Calculated properties

At the DFT-r2SCAN level, keatite (SiO$_{2}$) shows a formation energy from the elements of -3.01 eV atom⁻¹. In experiments on SiO2 (P3121), the formation enthalpy is -910.9 kJ/mol, or -3.147 eV/atom (298 K, Kubaschewski thermochemical tables). According to r²SCAN+rVV10, the lutetium sulfide Lu$_{4}$S$_{3}$ [R$\bar{3}$m, rhombohedral] has a formation energy from the elements of -1.80 eV atom⁻¹. According to DFT-r2SCAN, the manganese aluminum silicide MnAl$_{2}$Si [P2$_{1}$/c, monoclinic] (non-spin-polarized) has a formation energy from the elements of -0.16 eV atom⁻¹. At the DFT-r2SCAN level, the palladium gallium antimonide Pd$_{2}$GaSb [P2$_{1}$/m, monoclinic] (non-spin-polarized) shows a formation energy from the elements of -0.49 eV atom⁻¹. At the r²SCAN+rVV10 level, the hafnium germanide Hf$_{2}$Ge [P6$_{3}$/mmc, hexagonal] shows a formation energy from the elements of -0.48 eV atom⁻¹. According to rev-vdW-DF2, SnB2O3F2 [P31m] has a formation energy from the elements of -2.47 eV atom⁻¹. According to DFT-r2SCAN, the magnesium scandium sulfide MgSc$_{2}$S$_{3}$ [P$\bar{3}$m1, trigonal] has a formation energy from the elements of -1.96 eV atom⁻¹. At the DFT-r2SCAN level, the palladium platinum telluride PdPtTe$_{3}$ [R$\bar{3}$m, rhombohedral] shows a formation energy from the elements of -0.40 eV atom⁻¹.